Calculated properties

In experiments on C (diamond, Fd-3m), the smallest direct gap is 7.4 eV (single crystal, 300 K, type IIa, optical).
Q: What does mBJ give for rhombohedral carbon (C) (R-3)?
A: The calculated smallest direct gap is 5.274 eV.

Q: What does PBE0 give for HgAl2Te4 (I-4) (at 2 GPa)?
A: The calculated smallest direct gap is 2.825 eV.

Task: estimate the HSE03 result for tetragonal Ti2SnPb3O9 (P4mm) (-0.5% (001) biaxial strain).
Answer: calculated smallest direct gap 3.280 eV

Q: What does PBEsol+SOC give for an atomically thin sheet of GaSBr?
A: The calculated smallest direct gap is 1.528 eV.

As measured, unstrained CsCdBr3 (P63/mmc) has an optical gap of 4.1 eV (experimental value quoted from earlier work).
Task: estimate the HSE06@PBE result for hexagonal cesium cadmium tribromide (CsCdBr3) (P63/mmc) (uniaxial strain ∥ [11-20]: +2%, transverse dimensions constant).
Answer: calculated smallest direct gap 3.975 eV

Experiment gives unstrained GaAs (zincblende, F-43m) a band gap of 1.43 eV.
Q: What does LDA give for GaAs (R-3m) (on the lattice of GaP) (remark: doubtful: the gap is so narrow that the bands may be crossed or inverted)?
A: The calculated smallest direct gap is 0.928 eV.

Q: What does LDA give for trigonal Bi2Mg2Sr (P-3m1) (in the unit cell of CaMg2Bi2)?
A: The calculated smallest direct gap is 0.585 eV.

Task: estimate the PBEsol+D3(BJ) result for InB7N8 (Cmm2).
Answer: calculated smallest direct gap 2.770 eV

Task: estimate the HSE result for 3R-copper indium oxide (uniaxially strained by -1% along [0001]).
Answer: calculated smallest direct gap 2.468 eV

Q: What does PBE+D3(BJ) give for tetragonal ScLuO2I2 (P4mm) (in the unit cell of LuScO2Br2)?
A: The calculated smallest direct gap is 2.924 eV.

Task: estimate the HSE result for monoclinic zirconium chloride (ZrCl4) (P2/c) (at p = 6 GPa).
Answer: calculated smallest direct gap 4.257 eV

In the lab, unstrained WS2 (P63/mmc) shows a smallest direct gap of 2.0 eV (300 K, A exciton transition energy, exciton binding not added).
Task: estimate the GFN1-xTB (tight binding) result for hexagonal tungsten(IV) sulfide (WS2) (P63/mmc) (uniaxially strained by +1.5% along [1-100]).
Answer: calculated smallest direct gap 2.046 eV

Task: estimate the GGA-PBE result for monoclinic Ca2Mg4AsBi3 (Cm) (uniaxial strain ∥ [001]: +2.4%, transverse dimensions constant).
Answer: calculated smallest direct gap 0.321 eV

Task: estimate the HSE03 result for ZrTiSn2S8 (C2/m) (-2.4% biaxial strain in the (001) plane).
Answer: calculated smallest direct gap 0.798 eV

Q: What does HSE give for tetragonal ordered Hf0.25Zr0.75O2 (P-4m2) (-0.8% (001) biaxial strain)?
A: The calculated smallest direct gap is 5.887 eV.

Q: What does rVV10 give for tetragonal Ga2InP3 (I-4m2) (uniaxial strain ∥ [100]: -3.6%, transverse dimensions constant)?
A: The calculated smallest direct gap is 1.021 eV.

Experiment gives Al0.5In0.5N (alloy, wurtzite, P63mc) an optical gap of 2.56 eV (film, sputtered on sapphire, degenerate n-type 10^20-10^21 cm-3, Burstein-Moss shifted).
Task: estimate the GGA-PBEsol result for InAlN2 (P-6m2).
Answer: calculated smallest direct gap 1.080 eV

Q: What does GW (G0W0@LDA) give for tetragonal HfCuNaN2 (P-4m2)?
A: The calculated smallest direct gap is 1.581 eV.

Q: What does HSE06@PBE give for SnSi2O6 (C2) (on the lattice of GeSi2O6)?
A: The calculated smallest direct gap is 5.396 eV.

Q: What does GGA-PBE give for monoclinic ordered In0.25Ga0.375Al0.375N (Pm)?
A: The calculated smallest direct gap is 0.999 eV.

Task: estimate the HSE result for 1T-zirconium disulphide (in the unit cell of ZrSe2).
Answer: calculated smallest direct gap 2.482 eV

Task: estimate the LDA result for tetragonal BaGeBr4 (P4/nmm).
Answer: calculated smallest direct gap 2.313 eV

Q: What does GGA-PBE give for tetragonal SnZrSr2O6 (P4/m)?
A: The calculated smallest direct gap is 3.608 eV.

Q: What does LDA give for monoclinic TaLaPb2O6 (C2/m)?
A: The calculated smallest direct gap is 1.844 eV.